Calculated properties

Compound & Space group & Functional & Bulk modulus B_0 [GPa] & experimental value \\
\hline
Ga2ZrI6 & R-3 & r2SCAN+D4 & 12 & - \\
iron(III) vanadate (FeVO₄) & C2/m & r2SCAN+U & 148 & FeVO4 (P2/c): bulk modulus 174 GPa (high-pressure powder XRD) \\
MgRh₂Ge & Fm3̄m & r2SCAN+rVV10 & 189 & - \\
Ti₃Rh₂Cd₃ & P6̄2m & r2SCAN & 131 & - \\
Li₂MgIr & P4̄3m & r2SCAN & 66 & - \\
CuGa₃As₂Se₂ & P4̄m2 & r2SCAN & 71 & - \\
PdPt₁₅Se₁₆ & Fmmm & r2SCAN & 116 & - \\
Sc₅BSe₄ & C2/m & r2SCAN & 85 & - \\
CaLu₂O₄ & Pnma & PBEsol & 120 & - \\
LiSc₂O₃ & Immm & r2SCAN & 160 & - \\
Sc₂Ti₂O₇ & C2/m & r2SCAN+U & 147 & - \\
PbSBr & C2/m & r2SCAN+rVV10 & 38 & - \\
SrZn₇O₈ & P3m1 & r2SCAN & 130 & - \\
Rb₂Sn₂Te₃ & P2₁/c & r2SCAN+rVV10 & 15 & - \\
V4W5Mo2 & C2/m & r2SCAN & 265 & - \\
ditungsten nitride (W₂N) & P6₃/mmc & r2SCAN+rVV10 & 382 & - \\
MnCuGa & P6₃/mmc & r2SCAN & 113 & - \\
Fe₃GaAl₂ & Pmmm & r2SCAN & 137 & - \\
4H-BaMnO3 & P63/mmc & r2SCAN+U & 132 & - \\
YAuTe₂ & Cm & r2SCAN+rVV10 & 41 & - \\
La₈P₄S₃ & C2/m & r2SCAN+rVV10 & 73 & - \\
HfGeAs & P4/nmm & r2SCAN & 122 & - \\
Hg₄SeS₃ & Pmn2₁ & r2SCAN & 56 & - \\
Sr₂Pt₂Cd & Immm & r2SCAN & 69 & - \\